Within rMS-RPBEl, Ni2Pt3Fe2 (Cm) (-3% biaxial strain in the (010) plane, other dimensions held) is found to have a calculated band gap of 0.00 eV. C4H3IN2 (P21/c) (on the lattice of C4H3BrN2) was studied in HSE06+D3(BJ), where its calculated band gap equals 3.60 eV. PdWSi (Pnma) (on the lattice of TiPdSi) was studied in DFT (LDA), where its calculated band gap equals 0.00 eV. Mn3FeNi2 (P4/mmm) was studied in PBEsol+DMFT, where its calculated band gap equals 0.00 eV. Ta2Cr2C3 (C2/m) was studied in HSE03, where its calculated band gap equals 0.00 eV. Within r²SCAN-L, Pb2NbS5Se (P3m1) is found to have a calculated band gap of 0.00 eV. In2Cu2NiAuHf2 (P-4m2) was studied in hybrid DFT (HSE06), where its calculated band gap equals 0.00 eV. AuCsSe2 (P4/mbm) (at 1 GPa) was studied in AK13, where its calculated band gap equals 1.52 eV. Au2ClF3 (C2) (C2 order with 38% unlike pairs) was studied in HSE06+D3(BJ), where its calculated band gap equals 0.49 eV. NiCe (Cmcm) (-0.5% uniaxial strain along [010]) was studied in hybrid DFT (HSE06), where its calculated band gap equals 0.00 eV. In experiments on unstrained NiCe (Cmcm), the band gap is 0 eV (a metal, no gap). Within r²SCAN+rVV10, RuNb5 (P4/mmm) is found to have a calculated band gap of 0.00 eV. Within WC, tetragonal scheelite VBiO4 (-0.8% biaxial strain in the (001) plane) is found to have a calculated band gap of 2.26 eV.